| Crystal | Symmetry | lab value | Functional | Volume [Å³/atom] |
|---|---|---|---|---|
| Fe6Pd12Au | No. 148 | - | DFT (r2SCAN) | 14.4 |
| MnTi3S8 | No. 166 | - | r²SCAN+rVV10 | 19.5 |
| CaTa4N6 | No. 63 | - | DFT (r2SCAN) | 11.4 |
| Y2Ni4RhGa3 | No. 115 | - | DFT (r2SCAN) | 15.7 |
| La5Bi4Te | No. 71 | - | r²SCAN+rVV10 | 35.8 |
| Sc2RuIr3Si4 | P-4m2 | - | DFT (r2SCAN) | 15.8 |
| Rb2BrF | No. 129 | - | r²SCAN+rVV10 | 31.6 |
| NbNi15Ge4 | No. 123 | - | DFT (r2SCAN) | 11.2 |
| K3CuP2S7 | No. 14 | - | r²SCAN+rVV10 | 24.6 |
| Li3Pa3VSe8 | No. 166 | - | DFT (r2SCAN) | 24.4 |
| PbHfF6 | No. 67 | - | DFT (r2SCAN) | 14.0 |
| AgMn2SnSe4 | No. 121 | - | r²SCAN+rVV10 | 26.9 |
| Mg5GaSn6 | No. 65 | - | DFT (r2SCAN) | 23.4 |
| PtCu4Au | No. 71 | - | DFT (r2SCAN) | 13.3 |
| Cu6GeMoS8 | No. 186 | - | DFT (r2SCAN) | 18.8 |
| LaNb2O6 | No. 12 | - | DFT (r2SCAN) | 14.2 |
| CuMoO4 | No. 63 | CuMoO4 (P-1): volume 12.68 Å³/atom (diffraction) | DFT (r2SCAN) | 12.8 |
| C11H14N2O4S | No. 4 | - | r²SCAN+rVV10 | 9.3 |
| Mg4PdPtSi2 | No. 187 | - | DFT (r2SCAN) | 17.0 |
| Hf5Se4 | No. 87 | - | DFT (r2SCAN) | 21.2 |
| CsMnSn3O8 | No. 1 | - | r²SCAN+U | 13.7 |
| Y2AuGa8 | No. 123 | - | DFT (r2SCAN) | 19.2 |
| Ti4FeZn | No. 123 | - | DFT (r2SCAN) | 15.1 |
| Y4RhSe3 | Cmmm | - | DFT (r2SCAN) | 24.3 |